First-principles data

## CeIn3 (space group Pm-3m)
vdW-DF-cx results
remark: in its own antiferromagnetic order
net spin moment: 0.00 μ_B/atom

## CaMn2O4 (space group No. 57)
HSE06+D3 results
a-axis length: 3.129 Å
b: 9.886 Å
lattice parameter c: 9.606 Å
observed: a = 3.155, b = 9.988, c = 9.677 Å (293 K, diffraction, on the paper's own axes)

## α-TeO2 (space group P41212), on the r2SCAN structure
G0W0@r²SCAN, plus r²SCAN's shift by spin-orbit coupling results
calculated lowest direct bandgap: 4.57 eV
observed: smallest direct gap = 3.79 eV (alpha-TeO2 (paratellurite), powder, diffuse reflectance spectroscopy)

## zinc-blende beryllium telluride
r²SCAN+D3 results
optical dielectric constant: 6.92
observed: electronic permittivity = 6.9

## stibnite Sb2S3 (space group Pnma)
r²SCAN, corrected for spin-orbit coupling results
enthalpy of formation: -0.29 eV/atom
observed: formation enthalpy = -36 kcal/mol (298 K)

## CdCuO6Se2 (space group No. 14)
DFT (PBEsol) results
calculated energy band gap: 0.86 eV

## Cs2Sb (space group No. 62), on the r2SCAN+rVV10 structure
HSE06 with spin-orbit coupling results
calculated energy band gap: 0.80 eV

## γ-bismuth tungsten oxide
r²SCAN+D3 results
enthalpy of formation: -1.87 eV/atom
observed: formation enthalpy = -1441 kJ/mol, or -1.659 eV/atom (oxide-melt solution calorimetry)